DFT results

With PBE, we obtain for HgTe in P3221 (+1% biaxial strain in the (0001) plane) a strain normal to the (0001) plane of -0.389 %.
Calculations on GaAlO3 in R3c with r2SCAN+D4 (remark: doubtful: it includes the strain energy of another functional's geometry) yield a formation energy of -2.78 eV per atom.
With RPBE, we obtain for ordered Cd₂Sn₀.₅Si₀.₅O₄ in I-4 (+1.5% strain applied along the [001] axis) an energy relative to the unstrained cell of 0.506 meV/atom and a uniaxial stress, positive in tension of 0.719 GPa.
Calculations on zircon-type ScAsO4 in I41/amd with WC (remark: doubtful: it includes the strain energy of another functional's geometry) yield a formation energy of -2.27 eV per atom.
With PBE, we obtain for Ga4PAs3 in P3m1 a volume of 23.0 Å³ per atom.
Calculations on ordered Hf₀.₂Ti₀.₈Se₂ in P-3m1 with r2SCAN+rVV10 yield a density of states within about 0.4 eV of the Fermi level of 0.226 states/eV per atom.
Calculations on KLaHfTiO₆ in F-43m (at 6 GPa) with r²SCAN (remark: doubtful) yield a hole mass (harmonic mean over directions) of 1.285 m_e.
Calculations on IrPtSi₂ in P2₁/m (biaxially strained by -1.5% in the (100) plane) with PBEsol yield a calculated band gap of 0.00 eV.
With PBE, we obtain for cubic ZrO2 in Fm-3m (at 3 GPa) a mean electron effective mass of 0.80 electron masses.
With LDA, we obtain for Cd3Ga2Ge3C2 in P-6m2 (at 3 GPa) a calculated band gap of 0.00 eV.
With r²SCAN, we obtain for ordered InTe₀.₅S₀.₅ in Fmmm (biaxially strained by +1% in the (010) plane) a volume of 30.6 Å³ per atom.
With PET-OMat-S (machine-learned potential), we obtain for ordered Na₀.₅Li₀.₅Zr₂O₄ in F-43m a shear modulus (Hill average) of 38.02 GPa, a Young's modulus (Hill average) of 101.2 GPa, an elastic constant C11 of 132.9 GPa, an elastic constant C12 of 82.75 GPa and an elastic constant C44 of 50.28 GPa.
With GW (G0W0 from PBE), we obtain for wurtzite aluminum arsenide (-2.4% strain applied along the [11-20] axis) a calculated smallest direct gap of 2.432 eV. Experiment gives unstrained AlAs (zincblende, F-43m) a smallest direct gap of 3.0 eV.
With PBE, we obtain for Mn3Rh4Si3 in Cmc21 a net magnetic moment of 0.00 μB per atom.
With PBE, we obtain for Fe₃Ni₅Zn₂ in P4/mmm a formation energy of -0.12 eV per atom.
With PBE, we obtain for a 2D slab of magnesium scandium selenide (MgSc₂Se₄) a calculated band gap of 1.50 eV.
With PBE, we obtain for ordered Sc₀.₈₇₅In₀.₁₂₅N in P2/m (-2.4% strain applied along the [001] axis) a volume of 11.6 Å³ per atom.
Calculations on Mn₆Co₂CN in P4/mmm with PBE yield a net magnetic moment of 1.86 μB per atom.
With PET-OMat-S (machine-learned potential), we obtain for TiHf2VO8 in Pmmm a volume of 11.6 Å³ per atom.
With PBEsol, we obtain for chalcopyrite zinc tin arsenide a volume of 25.1 Å³ per atom. In experiments on ZnSnAs2 (I-42d), the volume is 25.04 Å³/atom (diffraction).
Calculations on Si3Ge5 in Cm (+1.5% biaxial strain in the (001) plane) with PBEsol yield an energy relative to the unstrained cell of 4.725 meV/atom and a mean in-plane stress, positive in tension of 2.265 GPa.
With PET-MAD-S 1.6 (machine-learned potential), we obtain for zinc-blende gallium nitride (biaxially strained by +2% in the (001) plane) an energy relative to the unstrained cell of 7.280 meV/atom and a mean in-plane stress, positive in tension of 4.958 GPa.
Calculations on Pb₃SiGe₄ in P3m1 with PBE yield a density of states within about 0.2 eV of the Fermi level of 0.339 states/eV per atom.
Calculations on ordered Sn₀.₂₅Si₀.₇₅O₂ in P3m1 with MACE-MPA-0 (machine-learned potential) yield a volume of 19.8 Å³ per atom.